Simulation summary

1. C8H4Cl2N2 (space group C2/c), P = 8 GPa: PET-MAD-S 1.6+D3(BJ) (machine-learned potential) volume 9.1 Å³ per atom [observed: C8H4Cl2N2 (C2/c) at ambient pressure: volume = 12.25 Å³/atom (120 K, diffraction)]
2. IrBa2O4 (space group I4/mmm), -1% (001) biaxial strain: PBEsol volume 14.9 Å³ per atom
3. indium(II) sulfide (space group Pm-3m): PET-MAD-S 1.6 (machine-learned potential) volume 20.6 Å³ per atom [observed: InS (Pnnm): volume = 23.29 Å³/atom (diffraction)]
4. UPt5Al2 (space group I4/mmm): LDA volume 15.5 Å³ per atom
5. AlAuNi2 (space group F-43m): LDA volume 12.5 Å³ per atom
6. PbZr3C (space group Cmcm), +0.8% (010) biaxial strain: PET-OMat-S (machine-learned potential) volume 19.7 Å³ per atom
7. Cs2KSbF6 (space group Fm-3m): HSE06 volume 21.9 Å³ per atom
8. PdCu3Ca2Ge2P2 (space group C2): SevenNet-0 (machine-learned potential) volume 17.1 Å³ per atom
9. Ti4WCu3 (space group P4/mmm): r2SCAN volume 14.9 Å³ per atom
10. W2VSi6 (space group Immm), P = 4 GPa: r2SCAN volume 12.9 Å³ per atom
11. β-oxygen (O), +2% (0001) biaxial strain: LDA volume 14.8 Å³ per atom
12. C12H10Cl2ZnN2O4 (space group P-1): rVV10 volume 10.4 Å³ per atom
13. Cu4Y3Ge4 (space group Immm): HSE06 volume 17.7 Å³ per atom
14. Re3S4Se2 (space group P3m1): rev-vdW-DF2 volume 18.6 Å³ per atom
15. Sr3SiS (space group Pm-3m): PBEsol volume 33.6 Å³ per atom
16. Y4C3 (space group I-43d), P = 3 GPa: PBEsol volume 16.3 Å³ per atom